Computed values

## fcc palladium
LDA results
volume: 14 Å³/atom
measured: volume = 14.75 Å³/atom (diffraction)

## GeLuNbO<sub>8</sub>Si (I-4m2, No. 119)
r2SCAN results
formation energy: -2.9 eV/atom

## AlGaO3 (R3c), +1% biaxial strain in the (11-20) plane
PBEsol results
volume: 9 Å³/atom

## 1T-hafnium disulphide (P-3m1, No. 164), -1.5% biaxial strain in the (0001) plane
MACE-MPA-0+D3(BJ) (machine-learned potential) results
volume: 21 Å³/atom

## PtAl3 (R-3m), on the lattice of NiAl3
PBEsol results
density of states within about 0.2 eV of the Fermi level: 0.315 states/eV per atom
mean Fermi velocity: 7.557 10⁵ m/s

## MoRu<sub>9</sub> (P-6m2, No. 187), -0.5% biaxial strain in the (0001) plane
GFN1-xTB (tight binding) results
energy relative to the unstrained cell: 0.872 meV/atom
mean in-plane stress, positive in tension: -2.173 GPa

## AuPd<sub>2</sub> (P6<sub>3</sub>/mmc, No. 194), at 6 GPa
LDA results
density of states within about 0.2 eV of the Fermi level: 1.326 states/eV per atom

## FeMnNi<sub>2</sub> (Pmmm, No. 47), +2% biaxial strain in the (100) plane
RPBE results
calculated band gap: 0.0 eV

## NTiZr (Pmn2<sub>1</sub>, No. 31)
MACE-MPA-0 (machine-learned potential) results
formation energy: -1.2 eV/atom

## ordered Mg<sub>0.375</sub>Zn<sub>0.625</sub>O (Cm, No. 8), -2.25% biaxial strain in the (100) plane, other dimensions held
PBEsol results
electron effective mass: 0.24 m_e

## alpha-magnesium dichloride (R-3m, No. 166)
PBE+D3(BJ) results
lattice constant a: 3.617 Å
lattice constant c: 17.57 Å
density: 2.382 g/cm³
mean distance to the nearest neighbour: 2.501 Å
shortest distance from Mg to another atom: 2.501 Å
measured: a = 3.632, c = 17.795 Å, density = 2.325 g/cm³ (298 K)

## GeSi6C7 (R3m), at 3 GPa
rev-vdW-DF2 results
volume: 11 Å³/atom

## Co<sub>2</sub>PtSi<sub>6</sub> (Immm, No. 71), -1.5% biaxial strain in the (100) plane
PET-OMat-S (machine-learned potential) results
volume: 14 Å³/atom

## Al<sub>3</sub>BN<sub>6</sub>Y<sub>2</sub> (P3m1, No. 156)
MACE-MPA-0 (machine-learned potential) results
volume: 13 Å³/atom

## BiGaIn<sub>2</sub>P<sub>2</sub> (P3m1, No. 156)
PET-MAD-S 1.6 (machine-learned potential) results
elastic constant C44: 24.72 GPa
Poisson's ratio (Hill average): 0.284
longitudinal speed of sound in a polycrystal: 4.032 km/s
transverse speed of sound in a polycrystal: 2.215 km/s
elastic Debye temperature: 243.2 K

## MoNa<sub>2</sub>O<sub>6</sub>Ti (P4/mmm, No. 123)
LDA results
remark: doubtful: it includes the strain energy of another functional's geometry
formation energy: -2.6 eV/atom

## ordered BaZr<sub>0.5</sub>Ti<sub>0.5</sub>O<sub>3</sub> (Fm-3m, No. 225), at 5 GPa
PBE results
remark: doubtful
lowest optical phonon at the zone centre (negative if imaginary): 112.6 cm⁻¹

## molybdenum diselenide, 2D slab
PET-OMat-S (machine-learned potential) results
remark: without LO-TO splitting
highest zone-center phonon: 345 cm-1

## GaSSb<sub>3</sub>Se<sub>3</sub>Te<sub>2</sub> (Cm, No. 8)
PBE results
remark: doubtful: it includes the strain energy of another functional's geometry
formation energy: -0.2 eV/atom

## La6ZnInC2 (P4/mmm)
AM05 results
formation energy: -0.2 eV/atom

## CsRbMnH6 (F-43m), on the lattice of CsKMnH6
HSE06 results
magnetic moment: 0.3 μB/atom

## ordered LaAg<sub>2</sub>Mg<sub>0.5</sub>Cd<sub>0.5</sub> (P4/mmm, No. 123)
optB88-vdW results
remark: without LO-TO splitting
highest zone-center phonon: 185 cm-1

## ordered In<sub>0.5</sub>Ga<sub>0.5</sub>P (P3m1, No. 156), -1.2% biaxial strain in the (0001) plane
HSE06@PBE results
calculated smallest direct gap: 1.508 eV
measured: unstrained In0.5Ga0.5P (alloy, F-43m): band gap = 1.9 eV (298 K, direct, random alloy (disordered Ga/In))

## AuRbTe<sub>2</sub> (P6<sub>3</sub>/mmc, No. 194), on the lattice of RbYTe2
PBEsol results
remark: without LO-TO splitting
highest zone-center phonon: 111 cm-1